When BaSrSeS (space group R3m) (temperature: 300, carriers: electrons, doping: 19) is calculated with r²SCAN, the mobility of electrons at 300 K by AMSET along the second-best axis is 27 cm²/(V s), the share of polar phonons in the pure crystal's scattering of electrons at 300 K is 99 %, the rate at which polar phonons scatter electrons in the pure crystal at 300 K is 154.0 per ps, the mobility with 10¹⁹ electrons per cm³ at 300 K by AMSET is 60 cm²/(V s), the conductivity with 10¹⁹ electrons per cm³ at 300 K by AMSET is 97 S/cm and the peak figure of merit with electrons at 300 K for an assumed lattice is 0.39.
We ran PBEsol, Reuss's bound at 300 K on Heusler LuNi2Sn and found that its Reuss bulk modulus at 300 K by PBEsol is 126.7 GPa.
We ran r²SCAN+U on NiFe2TiO6 (space group R3, no. 146) and found that its density is 5.14 g/cm³ and its energy above competing phases is 35 meV/atom.
We ran Boltzmann equation in PET-OMAD (on a structure that the potential relaxed and DFT didn't) on magnesium germanium phosphide (space group I-42d, no. 122) (temperature: 300) and found that its mean lattice thermal conductivity at 300 K by the Boltzmann equation in a learned potential is 14.10 W/(m K), its lattice thermal conductivity in its best direction at 300 K by the Boltzmann equation in a learned potential is 14.70 W/(m K), its lattice thermal conductivity in its worst direction at 300 K by the Boltzmann equation in a learned potential is 13.8 W/(m K), its ratio of the best direction's lattice thermal conductivity to the worst's at 300 K by the Boltzmann equation in a learned potential is 1.07, its mean lattice thermal conductivity with one isotope of each element at 300 K by the Boltzmann equation in a learned potential is 14.60 W/(m K) and its mean width of the phonons, as a share of their frequency, at 300 K by the Boltzmann equation in a learned potential is 1.0 %.
We ran r²SCAN+rVV10 on antiperovskite Sc3AlC and found that its density is 3.18 g/cm³, its energy above competing phases is -143 meV/atom, its cohesive energy is 5.52 eV/atom and its states at Fermi level is 0.09 per eV per atom.
When stannite Cu2BeSnS4 is calculated with HSE, the calculated least direct gap is 1.16 eV and the calculated band gap with spin-orbit coupling is 1.15 eV.
When CaScS2 (space group R-3m, no. 166) is calculated with r²SCAN, for the best-conducting or the mean polarisation, the energy of the lowest plasmon for the best-conducting or the mean polarisation is 2.04 eV.
When Ag3O (space group P-31m, no. 162) is calculated with r²SCAN, the formation energy is -0.12 eV per atom.
When Tl2Cu2Hf3Se8 (space group C2/m) is calculated with r²SCAN+rVV10, the density is 7.86 g/cm³, the energy above competing phases is -1 meV/atom and the cohesive energy is 4.75 eV/atom.
We ran Boltzmann equation in PET-MAD, on a structure that the potential relaxed and DFT didn't on MgHg2TeO6 (space group R-3, no. 148) (temperature: 300) and found that its mean lattice thermal conductivity at 300 K by the Boltzmann equation in a learned potential is 3.55 W/(m K), its lattice thermal conductivity in its best direction at 300 K by the Boltzmann equation in a learned potential is 3.75 W/(m K), its lattice thermal conductivity in its worst direction at 300 K by the Boltzmann equation in a learned potential is 3.15 W/(m K), its ratio of the best direction's lattice thermal conductivity to the worst's at 300 K by the Boltzmann equation in a learned potential is 1.19, its mean lattice thermal conductivity with one isotope of each element at 300 K by the Boltzmann equation in a learned potential is 3.59 W/(m K) and its mean width of the phonons, as a share of their frequency, at 300 K by the Boltzmann equation in a learned potential is 2.7 %.
When AlAsO4 (space group I41md) is calculated with GGA-PBE, the formation energy is -1.90 eV per atom. Measurements on AlAsO4 (P3121) find a formation enthalpy of -1431.1 kJ/mol (298.15 K).
When Ga3Si5P2 (space group Pmma, no. 51) is calculated with PBEsol, Reuss's bound at 300 K, the Reuss bulk modulus at 300 K by PBEsol is 81 GPa.
When silver(II,III) oxide (space group Cmmm, no. 65) is calculated with r²SCAN, the formation energy is 0.12 eV per atom.
We ran r²SCAN on KBiHf2O6 (space group R3, no. 146) and found that its magnetic moment is 0.00 μB per atom.
When AgInTe (space group Pnma, no. 62) is calculated with HSE06 with spin-orbit coupling, the excess of the least direct gap over the band gap by HSE06 with spin-orbit coupling is 0.62 eV and the narrowing of HSE06's band gap by spin-orbit coupling is 0.11 eV.
When ThRhH6 (space group F-43m, no. 216) is calculated with anisotropic Eliashberg theory in PBEsol, the superconducting temperature by anisotropic Eliashberg theory is 0.0 K.
When Li2TlLuO4 (space group P21/m) is calculated with r²SCAN, the formation energy is -2.22 eV per atom.
We ran r²SCAN+D4 on GeSbTe2I (space group P-3m1, no. 164) and found that its density is 5.79 g/cm³ and its energy above competing phases is 17 meV/atom.
When LiBeSb (space group P63mc, no. 186) is calculated with r²SCAN+rVV10, the volume is 16.8 Å³ per atom. Experiment gives LiBeSb (P63mc) a volume of 16.78 Å³/atom (diffraction).
When TlPd2S3 (space group P-3m1) is calculated with DD-r²SCANH with spin-orbit coupling, the calculated band gap is 0.93 eV.
We ran r²SCAN+rVV10 on KNbCl6 (space group R3) and found that its density is 2.49 g/cm³ and its cohesive energy is 3.72 eV/atom.
When BaGa2SiSe6 (space group P1, no. 1) is calculated with r²SCAN, the electronic permittivity is 6.05, the lowest optical vibration is 47 cm⁻¹, the highest vibration at Γ, with the longitudinal shift is 445 cm⁻¹ and the frequency of Ba with the other atoms held is 56 cm⁻¹.
We ran r²SCAN, of the electrons alone, at long wavelengths on AgInGeSe4 (space group I-4, no. 82) and found that its refractive index is 2.636 and its birefringence is 0.031.
We ran r²SCAN, with polar phonons by Feynman's polaron on Ca2ZnP2 (space group Cmc21, no. 36) and found that its mass of the electrons' large polaron is 0.416 mₑ.